DFT results

r²SCAN+D3(BJ) predicts that Nb2Pd3S8 (space group P-3m1) has a calculated smallest valence-to-conduction band gap at the same k-point of 1.515 eV.

hybrid DFT (HSE06) gives ZnSn2S3 (space group I4/mmm) (remark: doubtful) a calculated smallest valence-to-conduction band gap at the same k-point of 1.319 eV.

hybrid DFT (HSE06) predicts that ZrHgAg2S2Te2 (space group C2) has a calculated smallest valence-to-conduction band gap at the same k-point of 1.220 eV.

hybrid DFT (HSE06) predicts that HgAgF3 (space group Pm-3m) (remark: doubtful) has a calculated smallest valence-to-conduction band gap at the same k-point of 4.092 eV.

B3PW91 predicts that indium nitride (space group P42/mnm) has a calculated smallest valence-to-conduction band gap at the same k-point of 1.133 eV. Experiment gives InN (P63mc) a band gap of 0.7 eV (photoluminescence).

hybrid DFT (HSE06) gives Ti3Sr4O10 (space group I4/mmm) (external pressure of 6 GPa) a calculated smallest valence-to-conduction band gap at the same k-point of 3.719 eV.

RS-DDH gives Zn2PbHgS3Se (space group Cm) a calculated smallest valence-to-conduction band gap at the same k-point of 2.213 eV.

hybrid DFT (HSE06) gives Mg2Zn2SeTe3 (space group P3m1) a calculated smallest valence-to-conduction band gap at the same k-point of 2.409 eV.

hybrid DFT (HSE06) predicts that Mg2SrSb2O8 (space group R-3) (biaxial ε∥ = +0.75%, (0001) plane) has a calculated smallest valence-to-conduction band gap at the same k-point of 3.833 eV, a direction-averaged hole mass mh (harmonic mean) of 2.739 m₀, an E_strain of 0.775 meV per atom and an average in-plane stress (tensile positive) of 1.296 GPa.

AM05 gives RbKZnS (space group F-43m) a calculated smallest valence-to-conduction band gap at the same k-point of 1.995 eV.

DSH gives indium germanate (space group P43212) a calculated smallest valence-to-conduction band gap at the same k-point of 5.076 eV. Experiment gives In2Ge2O7 (C2/m) a band gap of 4.43 eV.

B1WC gives BaAg2GeS3Se (space group P21) a calculated smallest valence-to-conduction band gap at the same k-point of 1.517 eV.

DD-r²SCANH predicts that LaH2I (space group R-3m) has a calculated smallest valence-to-conduction band gap at the same k-point of 3.993 eV.

hybrid DFT (HSE06) predicts that LaLi2KCl6 (space group R3) has a calculated smallest valence-to-conduction band gap at the same k-point of 6.715 eV.

TPSSh gives cubic antiperovskite SnSr3O (biaxial ε∥ = -1%, (001) plane) (remark: doubtful: the k-points may have missed a band edge, or a crossing of bands) a calculated smallest valence-to-conduction band gap at the same k-point of 0.210 eV.

hybrid DFT (HSE06) gives Y6O6TeS2 (space group P-31m) a calculated smallest valence-to-conduction band gap at the same k-point of 3.154 eV.